Simulation summary

[revTPSS] TiSiO4 (space group P321) (remark: doubtful): harmonic mean of the directional hole effective masses = 2.247 m_0
[DFT (r2SCAN)] LiCl (space group P63mc), +3% shear strain between [0001] and [11-20]: calculated direct band gap = 6.630 eV [measured: unstrained LiCl (Fm-3m): band gap 9.4 eV]
[PET-OMat-S+D3(BJ) (machine-learned potential)] ordered Mg0.25Zn0.75O (space group P3m1, No. 156): mean atomic volume = 12.1 Å3/atom
[PET-OMat-S (machine-learned potential)] chromium niobium nitride Cr4NbN5 (space group Immm, No. 71): mean atomic volume = 9.3 Å3/atom
[DFT (r2SCAN)] BaSr2Zr3O9 (space group P-3m1), on the lattice of BaSr2Ti3O9 (remark: without LO-TO splitting): highest-frequency Γ mode without LO–TO splitting = 1051 1/cm
[DFT (PBEsol)] potassium mercury lead sulfide K2Hg3Pb2S8 (space group C2, No. 5): average nearest-neighbor distance at the 4-coordinate Pb site = 2.508 angstrom
[DFT (PBE)] In2Ga2SeTe3 (space group Fmm2), +2.4% biaxial strain in the (001) plane, other dimensions held: mean nearest-neighbour (NN) spacing = 2.798 angstrom, min. Ga–1NN distance = 2.473 angstrom, distance from gallium to the furthest atom in its first coordination sphere = 2.699 angstrom
[HSE06@PBE] PbZrO3 (lead zirconate) (space group Amm2, No. 38), -3% isotropic strain within the (100) plane: calculated Eg = 3.65 eV
[MACE-MPA-0 (machine-learned potential)] lutetium yttrium tantalum oxide LuYTa2O8 (space group C2, No. 5), fixed ScYTa2O8 cell: lowest optical phonon frequency at Γ (imaginary shown as negative) = 107.2 1/cm
[DFT (PBEsol)] ordered Ta0.5Nb0.5Al3 (space group C2/m, No. 12), under an applied pressure of 4 GPa: distance from aluminum to the furthest atom in its first coordination sphere = 2.842 angstrom, relative change in volume ΔV/V0 = -2.738 %
[TPSS] Pt (space group Fm-3m): D(E) averaged from about 0.2 eV below to about 0.2 eV above EF = 1.794 states/eV per atom, average electron speed at the Fermi level = 4.265 10⁵ m/s
[DFT (PBE)] Ti3SiO8 (space group P2/m, No. 10): theoretical density = 4.142 g/cm3, mean nearest-neighbour (NN) spacing = 1.878 angstrom, lattice parameter a = 4.540 angstrom, unit-cell parameter b = 2.895 angstrom, unit-cell parameter c = 9.142 angstrom, conventional unit-cell parameter β = 90.61 deg
[DFT (PBE)] W5Mo2 (space group Fmmm), +1.5% biaxial strain in the (001) plane: D(E) averaged from about 0.2 eV below to about 0.2 eV above EF = 0.501 states/eV per atom, E_strain = 11.09 meV per atom, average of the two in-plane principal stresses (tension taken as positive) = 7.228 GPa
[DFT (PBE)] γ-copper(I) bromide (space group F-43m, No. 216): harmonic mean of the directional hole effective masses = 0.445 m_0 [measured: hole mass 1.4 m_e (weighted average)]
[DFT (PBE)] BiSbSTe2, sheet: lattice parameter a = 4.238 angstrom, mean nearest-neighbour (NN) spacing = 2.951 angstrom, thickness d from the bottommost to the topmost atom = 7.244 angstrom
[DFT (r2SCAN)] In3GaTe2Se2 (space group F222, No. 22), under an applied pressure of 1.5 GPa: distance from gallium to the furthest atom in its first coordination sphere = 3.478 angstrom, relative change in volume ΔV/V0 = -5.286 %
[DFT (PBEsol)] Ga3AlSb4 (space group P3m1) (remark: doubtful: the gap is so narrow that the bands may be crossed or inverted): calculated direct band gap = 0.106 eV
[DFT (LDA)] thallium lithium indium chloride Tl2LiInCl6 (space group P-3m1, No. 164), under an applied pressure of 6 GPa: mean atomic volume = 20.5 Å3/atom
[rigid-ion Morse (force field)] cobalt nickel titanium oxide CoNiTi2O6 (space group R3, No. 146): mean atomic volume = 10.5 Å3/atom
[DFT (r2SCAN)] yttrium scandium indium nitride YScIn2N4 (space group Pm, No. 6), -1.5% isotropic strain within the (001) plane: distance from indium to the furthest atom in its first coordination sphere = 2.374 angstrom, strain perpendicular to the (001) plane = 0.795 %
[DFT (PBEsol)] NbO2 (niobium dioxide) (space group C2/m, No. 12), +1.2% isotropic strain within the (100) plane: D(E) averaged from about 0.4 eV below to about 0.4 eV above EF = 0.314 states/eV per atom, E_strain = 2.347 meV per atom, average of the two in-plane principal stresses (tension taken as positive) = 2.409 GPa
[DFT (PBEsol)] body-centered cubic magnesium (remark: doubtful): average electron speed at the Fermi level = 11.01 10⁵ m/s
[DFT (PBE)] Mn4Sn2CN (space group P-3m1, No. 164) (remark: doubtful: it includes the strain energy of another functional's geometry): heat of formation = 0.00 eV per atom
[rev-vdW-DF2] niobium tungsten telluride NbWTe4 (space group P-6m2, No. 187), -1% isotropic strain within the (0001) plane: D(E) averaged from about 0.2 eV below to about 0.2 eV above EF = 0.609 states/eV per atom, E_strain = 2.538 meV per atom, average of the two in-plane principal stresses (tension taken as positive) = -1.386 GPa